Calculated properties

G₀W₀@r²SCAN gives rock-salt CsF in Fm-3m (on the r2SCAN structure) a calculated least direct gap of 9.38 eV. revPBE+D3 gives Cu₃Ba₂O₄Cl₂ in I4/mmm a formation energy of -1.45 eV/atom. revPBE predicts that skutterudite Ru₄CeP₁₂ has a lattice constant a of 8.115 Å. As measured, it has a = 8.042 Å (polycrystal, X-ray diffraction). BLYP predicts that EuIr2Si2 in I4/mmm has a volume of 18.2 Å³/atom. As measured, EuIr2Si2 (I4/mmm) has a volume of 16.78 Å³/atom (diffraction). r²SCANh predicts that Y2Mo4O15 in P21/c (on the r2SCAN structure) has a calculated least direct gap of 4.64 eV. SCAN predicts that Na₂SO₃ in P-3 has a volume of 12.7 Å³/atom. As measured, it has a volume of 13.10 Å³/atom (diffraction). HSE06 hybrid DFT predicts that CoSb₃ in Im-3 (on the r2SCAN structure) has a calculated least direct gap of 0.79 eV. Experimentally, it has a band gap of 0.04 eV (skutterudite, p-type, low-temperature quantum oscillations, Shubnikov-de Haas). BEEF-vdW gives half-Heusler CoHfSb in F-43m a lattice constant a of 6.085 Å. When it is measured, a = 6.038 Å.